DFT results

At the r2SCAN level, Cs₂CaH₄ (space group I4/mmm, no. 139) shows a lattice constant a of 4.591 Å, a lattice parameter c of 15.52 Å, a ρ of 3.147 g/cm³ and a mean distance to the closest neighbouring atom of 2.545 Å. Measurements on it find a = 4.597, c = 15.528 Å (diffraction). According to r2SCAN, InAl₃Sb₄ (space group P4̄3m, no. 215) has a lattice constant a of 6.272 Å, a ρ of 4.595 g/cm³, a mean distance to the closest neighbouring atom of 2.702 Å, a d_min(In–first shell) of 2.805 Å and a longest In bond length in the first coordination shell of 2.805 Å.